Calculations on substitutional fluorine on the oxygen site (F_{O}) (site 2 of 2) in BaNi2V2O8 (R-3, No. 148) (1-in-32 replacement) with hybrid DFT (HSE06) yield a length of lattice vector a of 5.015 Å, a unit-cell parameter c of 23.07 Å, a mean dopant–nearest-neighbour distance of 1.929 Å and a volume change per atom of 0.717 %.

With DFT (r2SCAN), we obtain for Ga3AlN2As2 (Pm) a length of lattice vector a of 5.984 Å, a lattice constant b of 3.545 Å and a unit-cell parameter c of 6.191 Å.

Calculations on Au substituting for Cd in AgCdInSe3 (Cm) (1 in 6) with DFT (r2SCAN) yield a length of lattice vector a of 14.32 Å, a lattice constant b of 4.225 Å, a unit-cell parameter c of 6.203 Å, an average nearest-neighbor distance at the 4-coordinate dopant site of 2.666 Å and a volume change per atom of -0.723 %.

Calculations on P substituting for N in Zr2TiMo3N6 (P312) (1 in 18) with DFT (r2SCAN) (remark: doubtful: the cells may differ in a second way, such as a distortion that only some of them made, so their differences needn't come from the stated change) yield a length of lattice vector a of 5.159 Å, a unit-cell parameter c of 5.739 Å, an average nearest-neighbor distance at the 6-coordinate dopant site of 2.396 Å and a volume change per atom of 3.571 %.

Calculations on M-type LuTaO4 with hybrid DFT (HSE06) yield a length of lattice vector a of 6.922 Å, a lattice constant b of 10.87 Å, a unit-cell parameter c of 5.029 Å, a ρ of 9.723 g/cc, an average nearest-neighbour interatomic distance of 1.955 Å and a β (conventional cell) of 130.7 deg. When LuTaO4 (phase not stated) is measured, the density is 9.75 g/cm³.

Calculations on substitutional bismuth on the tellurium site (Bi_{Te}) (site 4 of 4) in SiSb4Te7 (P-3m1, No. 164) (1-in-28 replacement) with r2SCAN+rVV10 yield a length of lattice vector a of 4.237 Å, a unit-cell parameter c of 24.01 Å, an average nearest-neighbor distance at the 6-coordinate dopant site of 3.039 Å and a volume change per atom of -0.817 %.

Calculations on cubic SrTiO3 (Pm-3m) with DFT-PBEsol yield a length of lattice vector a of 3.891 Å. Experimentally, it has a = 3.905 Å (cubic perovskite, single crystal, XRD).

With DFT (r2SCAN), we obtain for Pt substituting for Pd (next to 6 Ag, 4 Pd and 2 Sn) in Pd3Ag2Sn (C2/m) (1 in 18) a length of lattice vector a of 4.275 Å, a lattice constant b of 12.46 Å, a unit-cell parameter c of 3.721 Å, an average nearest-neighbor distance at the 12-coordinate dopant site of 2.872 Å and a volume change per atom of 0.023 %.

With DFT (r2SCAN), we obtain for substitutional indium on the copper site (In_{Cu}) (site 1 of 2) in Sr2Cu3O5 (Cmmm, No. 65) (1-in-12 replacement) a length of lattice vector a of 3.948 Å, a lattice constant b of 19.67 Å, a unit-cell parameter c of 3.456 Å, an average nearest-neighbor distance at the 4-coordinate dopant site of 2.067 Å and a volume change per atom of 2.072 %.

Calculations on substitutional silver on the tantalum site (Ag_{Ta}) in Ta2O5 (Cmmm, No. 65) (1-in-8 replacement) with DFT (r2SCAN) yield a length of lattice vector a of 3.888 Å, a lattice constant b of 12.96 Å, a unit-cell parameter c of 3.857 Å, an average nearest-neighbor distance at the 6-coordinate dopant site of 2.024 Å and a volume change per atom of 0.702 %.

With DFT (r2SCAN), we obtain for Pb substituting for Al in In3AlPAs3 (Pm) (1 in 4) a length of lattice vector a of 7.341 Å, a lattice constant b of 4.254 Å, a unit-cell parameter c of 7.346 Å, an average nearest-neighbor distance at the 4-coordinate dopant site of 2.789 Å and a volume change per atom of 2.822 %.

With DFT (r2SCAN), we obtain for Ti5Rh4Pd (P4/mmm) a length of lattice vector a of 2.942 Å, a unit-cell parameter c of 17.21 Å, a ρ of 8.441 g/cc, an average nearest-neighbour interatomic distance of 2.676 Å and a minimum atomic pair distance r_min of 2.634 Å.

Calculations on Nb6NiCu (I4/mmm, No. 139) with DFT (r2SCAN) yield a length of lattice vector a of 4.665 Å, a unit-cell parameter c of 12.00 Å, a ρ of 8.646 g/cc, an average nearest-neighbour interatomic distance of 2.758 Å and a minimum atomic pair distance r_min of 2.745 Å.

With DFT (r2SCAN), we obtain for Au5Ag (Amm2, No. 38) a length of lattice vector a of 4.810 Å, a lattice constant b of 2.914 Å and a unit-cell parameter c of 15.01 Å.

Calculations on substitutional rhenium on the indium site (Re_{In}) in orthorhombic LaInO3 (Pnma, No. 62) (12.5% Re substitution) with hybrid DFT (HSE06) yield a length of lattice vector a of 5.965 Å, a lattice constant b of 8.171 Å, a unit-cell parameter c of 5.681 Å, an average nearest-neighbor distance at the 6-coordinate dopant site of 2.102 Å and a volume change per atom of -1.070 %.

Calculations on substitutional bismuth on the lead site (Bi_{Pb}) in Au2Pb (Fd-3m, No. 227) (12.5% Bi substitution) with DFT (r2SCAN) yield a length of lattice vector a of 8.045 Å, an average nearest-neighbor distance at the 16-coordinate dopant site of 3.367 Å and a volume change per atom of 0.007 %.